| crystal | symmetry | case | measured | functional | atomic volume [A^3/atom] |
|---|---|---|---|---|---|
| rhombohedral germanium monoselenide | - | - | GeSe (Pnma): volume = 22.57 Å³/atom (diffraction) | DFT-LDA | 21.4 |
| orthorhombic W2Ta | No. 69 | (001) plane strained biaxially by +1.2% | - | EAM (force field) | 16.7 |
| monoclinic SnSSe | No. 11 | (100) plane strained biaxially by +0.8% | - | MACE-MPA-0+D3(BJ) (machine-learned potential) | 24.1 |
| hexagonal ZrSiC2 | No. 186 | (10-10) plane strained biaxially by -2% | - | PET-OMat-S (machine-learned potential) | 13.3 |
| rhombohedral Zn3Cd2SeTe4 | No. 160 | at a pressure of 0.5 GPa | - | PET-MAD-S 1.6+D3(BJ) (machine-learned potential) | 29.0 |
| C3GeSi6 | R3m | - | - | GFN1-xTB (tight binding) | 15.5 |
| trigonal NiPdFe2 | No. 156 | at a pressure of 5 GPa | - | EAM (force field) | 12.1 |
| trigonal NbTa2P3 | No. 156 | - | - | DFT (PBEsol) | 18.7 |
| zirconium thallium carbide MAX phase | - | - | - | PET-OMat-S (machine-learned potential) | 18.7 |
| rhombohedral MgCa3LiB3N6 | No. 166 | (0001) plane strained biaxially by +1.2% | - | SevenNet-l3i5+D3(BJ) (machine-learned potential) | 11.8 |
| W2SSe3 | P3m1 | - | - | rev-vdW-DF2 | 19.9 |
| orthorhombic CoRu3 | No. 25 | - | - | PET-OMat-S (machine-learned potential) | 13.0 |